First-principles data

Mg2ZnO3 (Immm) (+1.2% shear strain between [010] and [100]) was studied in hybrid DFT (HSE06), where its theoretical bandgap equals 4.73 eV.

Cu2ZrP2 (P-3m1) (+1.5% uniaxial strain along [0001]) was studied in r2SCAN+SOC, where its theoretical bandgap equals 0.00 eV.

VNO (#109) was studied in hybrid DFT (HSE06), where its theoretical bandgap equals 1.28 eV.

IrRuO4 (P-421m) (2 + 2 superlattice) was studied in DFT (PBEsol), where its theoretical bandgap equals 0.00 eV.

LiMgInO3 (#44) was studied in DFT (r2SCAN), where its theoretical bandgap equals 3.30 eV.

LiTaOsGe (#216) (fixed LiTaOsSi cell) was studied in mBEEF, where its theoretical bandgap equals 0.51 eV.

V2MnRu2Ir (#139) was studied in PBEsol+DMFT (remark: not the ground state), where its theoretical bandgap equals 0.00 eV.

Within DD-r2SCANH, wurtzite cadmium sulphide (#186) (at a pressure of 3 GPa) is found to have a theoretical bandgap of 2.69 eV. Experimentally, CdS (P63mc) at ambient pressure has a band gap of 2.42 eV.

Within hybrid DFT (HSE06), Ba2LaZrO6 (#12) (uniaxially strained by -2.4% along [010], zero transverse strain) is found to have a theoretical bandgap of 0.00 eV.

Within GW (G0W0 from r2SCAN), YAlN2 (P3m1) (+1.5% uniaxial strain along [1-100]) is found to have a theoretical bandgap of 2.76 eV.

Within hybrid DFT (HSE06), MgCeSn (#139) is found to have a theoretical bandgap of 0.00 eV.

Within hybrid DFT (HSE06), La3InC (#221) is found to have a theoretical bandgap of 0.00 eV.

Within hybrid DFT (HSE06), Fr2MoOI5 (I4mm) (remark: not the ground state) is found to have a theoretical bandgap of 1.68 eV.

Within DFT (r2SCAN), Li3NbV2Co3Al3 (Imm2) is found to have a theoretical bandgap of 0.48 eV.

Within hybrid DFT (HSE06), InAl2BN4 (P-42m) (at 7.5 GPa) is found to have a theoretical bandgap of 3.52 eV.

Within evGW0@r2SCAN, RbCdAs (#129) (fixed KCdAs cell) is found to have a theoretical bandgap of 1.08 eV.

NbTaMo4 (Cmmm) was studied in PBEsol+DMFT, where its theoretical bandgap equals 0.00 eV.

IrAlS (#31) was studied in DD-r2SCANH, where its theoretical bandgap equals 1.12 eV.

ordered Sn0.25Si0.75 (#160) was studied in M06-SX, where its theoretical bandgap equals 0.50 eV.

SnZrCl6 (#148) (+1.6% uniaxial deformation along [0001]) was studied in hybrid DFT (HSE06), where its theoretical bandgap equals 3.25 eV.

Cs2TiF6 (Fm-3m) was studied in DFT (r2SCAN), where its theoretical bandgap equals 5.63 eV.

Within GW (G0W0 from PBEsol), SbN9 (R-3) is found to have a theoretical bandgap of 4.51 eV.

strontium zinc oxide (#63) was studied in DFT (PBEsol), where its theoretical bandgap equals 2.12 eV. As measured, SrZnO2 (Pnma) has a band gap of 3.95 eV (nanostructure, optical absorption edge).

Within DFT (r2SCAN), SrAgGaN (#129) is found to have a theoretical bandgap of 0.00 eV.

Within LDA (VWN), GeBi2Te4 (#166) is found to have a theoretical bandgap of 0.60 eV. As measured, it has a band gap of 0.2 eV (0 K).

Within HSE03, Pb3SnS4 (#12) (biaxial ε_∥ = -0.75%, (001) plane) is found to have a theoretical bandgap of 0.26 eV.

Within DFT (PBEsol), PdNi3Si4 (#38) (biaxial ε_∥ = +2%, (100) plane) is found to have a theoretical bandgap of 0.00 eV.

Within GW (G0W0 from PBE), HfZr2TiO8 (#6) is found to have a theoretical bandgap of 5.66 eV.

Within hybrid DFT (HSE06), InAlPAs (#25) (uniaxially strained by +1.5% along [001], zero transverse strain) is found to have a theoretical bandgap of 1.55 eV.

KAgSnF6 (#149) was studied in mTASK, where its theoretical bandgap equals 4.74 eV.

EuRuIrGe2 (F222) was studied in DFT (PBEsol), where its theoretical bandgap equals 0.00 eV.

Within optB88-vdW, In2Ga5Sb7 (#160) is found to have a theoretical bandgap of 0.00 eV.